[CHGNet 0.3.0+D3(BJ) (machine-learned potential)] rhombohedral Bi2LiKO6 (R32), -1% uniaxial strain along [1-100]: volume = 13.7 Å³/atom
[PET-OMAD-S (machine-learned potential)] orthorhombic Al5TaTi2 (Pmm2) (remark: without LO-TO splitting): highest zone-center phonon frequency = 353 cm-1
[SevenNet-0 (machine-learned potential)] trigonal Cd2SeTe (P3m1): volume = 33.1 Å³/atom
[MACE-MPA-0 (machine-learned potential)] LaRu2Ge2 (I4/mmm), -1% biaxial strain in the (110) plane: volume = 19.0 Å³/atom
[DFT-PBE] trigonal SiGe (P3m1), at 2 GPa: lowest optical phonon at the zone centre (negative if imaginary) = 54.00 cm⁻¹
[PET-OMat-S (machine-learned potential)] monoclinic Cu4AgPt (Cm) (remark: without LO-TO splitting): highest zone-center phonon frequency = 219 cm-1
[DFT-PBE] trigonal SnLi2N2 (P-3m1): mean electronic relative permittivity = 6.188, long-wavelength refractive index (mean over directions) = 2.487, birefringence (extraordinary less ordinary index) = -0.300
[LAK] orthorhombic TiTa3C4 (Cmmm): formation energy = -0.79 eV/atom
[SevenNet-l3i5 (machine-learned potential)] tetragonal Au2Hf (I4/mmm): volume = 18.8 Å³/atom
[RPBE] MnP-type NiSi (Pnma), +4.5% shear strain between [010] and [100]: computed band gap = 0.00 eV; vs measured: unstrained NiSi (Pnma): band gap 0 eV (metallic, no gap)
[DFT-PBEsol] tetragonal AgLiSe (P4/nmm) (remark: doubtful: the k-mesh, or the interpolation on it, may be too coarse): lattice constant c = 6.519 Å, density = 6.223 g/cm³, mean distance to the nearest neighbour = 2.599 Å, shortest distance from Ag to its first shell of neighbours = 2.689 Å, longest distance from Ag to its first shell of neighbours = 2.991 Å
[DFT-r2SCAN] monoclinic AlInB2N4 (Pm): shortest distance from B to its first shell of neighbours = 1.461 Å, longest distance from B to its first shell of neighbours = 1.540 Å
[DFT-PBEsol] tetragonal Cd5S2Se2Te (I-4m2), -1.5% uniaxial strain along [001]: lowest optical phonon at the zone centre (negative if imaginary) = 29.38 cm⁻¹
[DFT-PBEsol] orthorhombic Ni3Co3Fe2 (Pmmm): volume = 10.6 Å³/atom
[DFT-PBEsol] zinc-blende ZnS (F-43m): bulk modulus = 79 GPa; vs measured: bulk modulus 77.1 GPa
[DFT-r2SCAN] Ag2PbGeTe4 (Ama2), -1.6% biaxial strain in the (001) plane: longest distance from Pb to its first shell of neighbours = 3.954 Å, strain normal to the (001) plane = 1.616 %